{"compound": "Cs2BiInBr6", "space_group": "I4/m, #87", "method": "r2SCAN+rVV10", "electron density-of-states effective mass [m₀]": 0.46, "smallest principal value of the conduction-band effective mass tensor [m₀]": 0.08, "electron effective mass in the heaviest direction [m₀]": 1.22, "energy of the next band above the CBM at the same k-point, relative to the CBM [eV]": 0.24, "DOS effective mass m_d* for holes [m₀]": 0.12, "m_h* along the lightest direction [m₀]": 0.10}
{"compound": "CsNb(AsO4)2", "space_group": "C2/m", "method": "HSE", "theoretical band-gap energy [eV]": 4.13}
{"compound": "Y2CdH2", "space_group": "I4/mmm", "system": "wavelength: 633, thickness: 10", "method": "r2SCAN, for the best-conducting or the mean polarisation", "energy of the lowest-lying plasmon mode for the most conducting or the mean polarization [eV]": 1.41}
{"compound": "Pb2O(SO4)", "space_group": "C2/m", "method": "HSE", "theoretical band-gap energy [eV]": 4.17}
{"compound": "Li4Ti11B6O12", "space_group": "P321, #150", "method": "r²SCAN", "volume per atom [Å³/atom]": 8.8}
{"compound": "BaCuZnP2", "space_group": "I-4m2, #119", "method": "GGA-PBEsol", "volumetric mass density [g/cm³]": 5.67, "density of states at the Fermi level [per eV per atom]": 0.40}
{"compound": "MgPd3PbSe2", "space_group": "R-3m", "method": "r²SCAN", "volumetric mass density [g/cm³]": 8.29, "cohesive energy [eV atom⁻¹]": 3.67, "density of states at the Fermi level [per eV per atom]": 0.282}
{"compound": "NaF", "space_group": "P42/mcm", "method": "r2SCAN, of the electrons alone, at long wavelengths", "Δn": 0.005, "refr. index": 1.314, "experiment": "NaF (Fm-3m): refractive index 1.326 (single crystal, visible)"}
{"compound": "RhHgCd", "space_group": "I4/mmm, #139", "method": "r²SCAN", "volumetric mass density [g/cm³]": 10.97, "density of states at the Fermi level [per eV per atom]": 0.341}
{"compound": "Rb3GeOS2", "space_group": "C2/m, #12", "method": "the Bethe-Salpeter equation (on r2SCAN's bands)", "Bethe-Salpeter binding energy E_b of the first singlet exciton [eV]": 0.713, "energy offset ΔE of the lowest optically bright exciton from the lowest singlet state [meV]": 0.000, "energy difference ΔE between the first non-dark singlet state and the lowest singlet state [meV]": 0.000, "total oscillator strength of the first bright excitonic transition [per nm³]": 1.35, "polarization-maximized oscillator strength of the lowest bright excitonic transition [per nm³]": 4.1, "exciton singlet–triplet splitting [meV]": 457.7}
{"compound": "LaPdIn2", "space_group": "Cmcm, #63", "method": "r²SCAN", "magnetic moment per atom [Bohr magnetons per atom]": 0.00}
{"compound": "CaCu2As2", "space_group": "I4/mmm, #139", "method": "r²SCAN", "magnetic moment per atom [Bohr magnetons per atom]": 0.00}
{"compound": "Tl3CuSn2S6", "space_group": "P63, #173", "method": "r²SCAN", "volumetric mass density [g/cm³]": 6.39, "energy above the convex hull of competing phases [meV/atom]": 37, "cohesive energy [eV atom⁻¹]": 3.32}
{"compound": "zinc-blende BeS", "space_group": "F-43m", "method": "r²SCAN", "magnetic moment per atom [Bohr magnetons per atom]": 0.00}
{"compound": "elpasolite Cs2NaScF6", "space_group": "Fm-3m, #225", "method": "r2SCAN+rVV10", "volumetric mass density [g/cm³]": 4.44, "cohesive energy [eV atom⁻¹]": 4.86}
{"compound": "rhombohedral FeF3", "space_group": "R-3c", "method": "derived from harmonic phonons (r2SCAN+U, with PBEsol+U's Born charges)", "C_V/V (r2SCAN+U, harmonic, T = 298 K) [MJ/(m³·K)]": 2.67}
{"compound": "cubic strontium titanium trioxide", "method": "r²SCAN", "electron density-of-states effective mass [m₀]": 2.327, "smallest principal value of the conduction-band effective mass tensor [m₀]": 0.687, "electron effective mass in the heaviest direction [m₀]": 0.687, "energy of the next band above the CBM at the same k-point, relative to the CBM [eV]": 0.00, "DOS effective mass m_d* for holes [m₀]": 5.223, "m_h* along the lightest direction [m₀]": 1.838, "experiment": "electron mass 1.5 mₑ (a cyclotron mass, at a low temperature, by quantum oscillations, on electron-doped single crystals)"}
{"compound": "Hf4N3Cl2", "space_group": "R3m, #160", "method": "r2SCAN+rVV10", "magnetic moment per atom [Bohr magnetons per atom]": 0.00}
{"compound": "Al4CrO5(OH)5", "space_group": "P21/m", "method": "r2SCAN+rVV10", "magnetic moment per atom [Bohr magnetons per atom]": 0.00}
{"compound": "γ-tellurium(IV) oxide", "method": "DD-r2SCANH with spin-orbit coupling", "DD-r²SCANH direct–fundamental gap difference E_g,dir − E_g [eV]": 0.27}
{"compound": "BaAuPb", "space_group": "P-6m2, #187", "method": "LDA", "volume per atom [Å³/atom]": 28.9}
{"compound": "LiYS2", "space_group": "R-3m, #166", "method": "r²SCAN", "effective mass of electrons [m₀]": 0.49}
{"compound": "PbSn(PO4)2", "space_group": "R-3", "method": "GGA-PBEsol", "theoretical band-gap energy [eV]": 3.51}
{"compound": "Zr2B2N", "space_group": "R-3m, #166", "method": "r²SCAN", "volume per atom [Å³/atom]": 11.0}